Benchmark for Ba2Cu2NiO2Se2 (I4/mmm)

### Lattice constant a
| source | value | notes |
|---|---|---|
| PBEsol | 3.941 Å | calculated |
| expt. | 4.113 Å | powder XRD |

### Debye temperature
| source | value | notes |
|---|---|---|
| SevenNet-l3i5 (machine-learned potential) | 270.9 K | calculated |
| expt. | 221 K | polycrystal, calorimetric, T³ term of a βT³ + δT⁵ fit to the heat capacity at 2–15 K |

### Lattice constant c
| source | value | notes |
|---|---|---|
| PBEsol | 20.36 Å | calculated |
| expt. | 19.445 Å | powder XRD |